Simulation summary

Task: estimate the PBEsol result for MgAl (space group R-3m).
Answer: D$_{calc}$ 2.229 g/cm^3, mean NN distance 2.992 Å, cell length a 3.009 Å and mean Mg-site bond distance (CN = 12) 3.000 Å

Q: What does PBE give for trigonal Cd$_{4}$SeTe$_{3}$ (space group P3m1) (biaxially strained by +1% in the (0001) plane)?
A: The out-of-plane strain normal to (0001) is -0.759 %.

Task: estimate the PBEsol result for orthorhombic CuS$_{3}$Ta (space group Pnma).
Answer: average volume per atom 19.0 Å³ per atom
In experiments on it, the volume is 19.80 Å³/atom (diffraction).

Task: estimate the r2SCAN result for hexagonal BLaPt$_{2}$ (space group P6$_{2}$22).
Answer: density of electronic states g(E) within roughly 0.4 eV on either side of the Fermi level 0.298 states/eV per atom

Q: What does PBE give for CaSrHf2O6 (space group Pmm2)?
A: The shear modulus (VRH average) is 56.38 GPa, the VRH Young's modulus is 148.5 GPa, the Poisson's ratio (Hill) is 0.317, the aggregate compressional wave velocity V$_{P}$ is 5.583 km/s and the polycrystalline shear wave velocity is 2.891 km/s.

Q: What does PBE give for orthorhombic Cd$_{2}$S$_{5}$SeTe$_{2}$Zn$_{6}$ (space group Cmm2)?
A: The cell length a is 8.166 Å, the b lattice parameter is 8.191 Å, the c is 11.59 Å, the D$_{calc}$ is 4.761 g/cm^3, the mean NN distance is 2.455 Å and the smallest first-neighbour distance of cadmium is 2.567 Å.

Q: What does PBE give for CoF2 (space group P42/mnm)?
A: The cell length a is 4.729 Å, the c is 3.210 Å, the D$_{calc}$ is 4.485 g/cm^3 and the mean NN distance is 2.027 Å.
In experiments on CoF2 (P42/mnm), a = 4.699, c = 3.196 Å (rutile type) and the density is 4.43 g/cm³.

Q: What does r2SCAN give for a two-dimensional structure of Se$_{8}$Sn$_{3}$Ta?
A: The electron work function is 5.64 eV.

Q: What does WC give for trigonal MoS$_{2}$Se$_{2}$Ta (space group P3m1)?
A: The density of electronic states g(E) within roughly 0.2 eV on either side of the Fermi level is 0.437 states/eV per atom.

Task: estimate the EAM (force field) result for Mg2Pb (space group Fm-3m) (-2% uniaxial strain along [110]).
Answer: average volume per atom 30.7 Å³ per atom
Measurements on unstrained Mg2Pb (Fm-3m) find a volume of 26.38 Å³/atom (293 K, diffraction).

Task: estimate the bond-order (force field) result for zinc-blende CdTe (space group F-43m).
Answer: θ$_{D}$^el 168.7 K
As measured, it has a Debye temperature of 158 K (from elastic constants, from measured elastic constants).

Q: What does PBEsol give for rhombohedral MnO$_{6}$SnTi$_{2}$ (space group R3) (biaxially strained by -1% in the (0001) plane)?
A: The cell length a is 5.300 Å, the c is 13.83 Å, the D$_{calc}$ is 5.411 g/cm^3, the mean NN distance is 1.954 Å, the smallest first-neighbour distance of titanium is 1.855 Å and the distance from titanium to the furthest atom in its first coordination sphere is 2.081 Å.

Task: estimate the PET-OMat-S (machine-learned potential) result for a two-dimensional structure of HfI$_{2}$Te$_{2}$ (remark: without LO-TO splitting).
Answer: highest Γ-point phonon frequency 216 cm-1

Q: What does PBEsol give for orthorhombic AgInSn (space group Amm2)?
A: The average volume per atom is 22.4 Å³ per atom.

Task: estimate the SevenNet-0 (machine-learned potential) result for orthorhombic Al$_{2}$La$_{3}$O$_{9}$Ti (space group Cmmm) (ε$_{biax}$ = +1.6% in the (001) plane, all other strains zero).
Answer: strain-induced change in total energy 6.911 meV atom⁻¹ and average in-plane stress (tensile positive) 5.794 GPa

Q: What does PET-OMAD-S (machine-learned potential) give for trigonal Cu$_{3}$In (space group P$\bar{3}$m1) (pressurized to 6 GPa)?
A: The average volume per atom is 13.6 Å³ per atom.